Calculated properties

MnCoPtNi in #47 | MACE-MPA-0 (machine-learned potential) | formation energy -0.2 eV/atom
ordered Sn0.5Ge1.5SiN4 in #6, -1.6% uniaxial deformation along [010] | DFT-PBEsol | lattice constant a 7.996 Å | lattice constant b 3.023 Å | lattice constant c 8.093 Å | density 4.916 g/cm³ | mean distance to the nearest neighbour 1.794 Å | shortest distance from N to its first shell of neighbours 1.704 Å
InSbTe3, nanosheet, in-plane strain: +1.5%, biaxial | DFT (r2SCAN) | work function 5.2 eV
KCuH3 in #140, +2.4% [110] uniaxial strain, lateral dimensions fixed | DFT-PBEsol | shortest distance from K to its first shell of neighbours 2.692 Å | longest distance from K to its first shell of neighbours 2.864 Å
K3Ta2NbO9 in P4/mmm | MACE-MPA-0 (machine-learned potential) (remark: without LO-TO splitting) | highest zone-center phonon frequency 793 cm-1
zirconium silicate in #115 | SevenNet-0 (machine-learned potential) | formation energy -2.5 eV/atom; vs experiment: ZrSiO4 (α, I41/amd): formation enthalpy = -2031.2 kJ/mol (298 K)
NiAg in #221 | revPBE (remark: doubtful) | density of states within about 0.2 eV of the Fermi level 1.185 states/eV per atom | spin polarisation near the Fermi level -57.27 %
ordered Hf1.5Zr1.5O in #5, (001)-plane biaxial strain: +2% | SevenNet-l3i5 (machine-learned potential) | volume 18 Å³/atom
IrPt in Pm-3m | MACE-MPA-0 (machine-learned potential) | volume 16 Å³/atom
ordered W0.5Mo0.5STe in #187 | r2SCAN+rVV10 (remark: without LO-TO splitting) | highest zone-center phonon frequency 437 cm-1
rorisite (CaFCl) in #129 | DFT-PBE | volume 18 Å³/atom; vs experiment: volume = 17.23 Å³/atom (diffraction)
Sn3SSe5, sheet, +1% biaxial strain in its plane | revPBE (remark: doubtful) | ionization energy 5.9 eV
zinc-blende gallium arsenide | GFN1-xTB (tight binding) | bulk modulus 56 GPa; vs experiment: bulk modulus = 76.9 GPa (extrapolated to 0 K)
CrMnSe2 in #44 | DFT-PBE | volume 19 Å³/atom
Pb3F5Br in #36, under an applied pressure of 4.5 GPa | PBE0@PBE | calculated band gap 5.2 eV
Hf3Ta in #25 | DFT-PBEsol | density 14.51 g/cm³ | mean distance to the nearest neighbour 2.952 Å | lattice constant a 2.991 Å | lattice constant b 4.992 Å | lattice constant c 5.491 Å | mean distance from the Ta site to its 12 nearest neighbours 3.072 Å
hafnium disulfide in #122 | GW (G0W0 from PBEsol) | calculated smallest direct gap 3.501 eV
rhombohedral bismuth | DFT-PBE (remark: doubtful) | density of states within about 0.4 eV of the Fermi level 0.188 states/eV per atom
hexagonal lithium phosphide | DFT-PBEsol | lowest optical phonon at the zone centre (negative if imaginary) 132.3 cm⁻¹ | mean electronic relative permittivity 7.009
tetragonal hafnium oxide, +1.6% uniaxial deformation along [100] | DFT-PBEsol (remark: without LO-TO splitting) | highest zone-center phonon frequency 660 cm-1; vs experiment: unstrained HfO2 (P21/c): highest zone-centre phonon = 773 cm⁻¹ (Raman scattering)
ZrSi5C6 in #156 | GFN1-xTB (tight binding) | hole mass (harmonic mean over directions) 1.228 m_e | elastic constant C11 348.6 GPa | elastic constant C12 110.8 GPa | elastic constant C13 80.73 GPa | elastic constant C33 346.8 GPa
ordered Hf0.375Ti0.625N in #115 | SevenNet-l3i5 (machine-learned potential) | bulk modulus 262 GPa
In2Ga3AlP6 in #156 | DFT (r2SCAN) | volume 22 Å³/atom
WO3 in Pm-3m, +1% biaxial strain in the (001) plane | PET-OMat-S (machine-learned potential) | volume 15 Å³/atom; vs experiment: unstrained WO3 (P21/c): volume = 13.22 Å³/atom (diffraction)